First-principles data

According to r2SCAN+rVV10, monoclinic Ba2P6O17 in P2_1 has a volume of 13.8 Å3/atom.

In experiments on Rb2Sb4S7 (P21/c), the volume is 28.39 Å³/atom (diffraction). According to HSE06+D3, triclinic Rb2Sb4S7 in P-1 has a volume of 28.6 Å3/atom.

According to r2SCAN+U, monoclinic Ca2VO3 in C2/m has a volume of 12.3 Å3/atom.

According to DFT-r2SCAN, Na2Se2 in P63/mmc has a volume of 25.1 Å3/atom.

In the lab, Cs2TlMoF6 (Fm-3m) shows a volume of 20.72 Å³/atom (diffraction). According to r2SCAN+U, cubic Cs2TlMoF6 in Fm-3m has a volume of 20.9 Å3/atom.

According to r2SCAN+rVV10, tetragonal Mg4MnSe5 in I-4 has a volume of 25.8 Å3/atom.

According to DFT-r2SCAN, LaFeTeO6 in P-31c has a volume of 13.6 Å3/atom.

According to DFT-r2SCAN, orthorhombic KCuSn2 in Cmcm has a volume of 27.5 Å3/atom.

At the HSE06+D3 level, tetragonal copper(I) azide in I4_1/amd shows a volume of 13.2 Å3/atom.

At the DFT-r2SCAN level, tetragonal YZr4Ru5 in P4/mmm shows a volume of 17.8 Å3/atom.

At the DFT-r2SCAN level, rhombohedral Ac6IrO12 in R-3 shows a volume of 17.6 Å3/atom.

According to r2SCAN+rVV10, wolframite-type ScTaO4 in P2/c has a volume of 11.6 Å3/atom.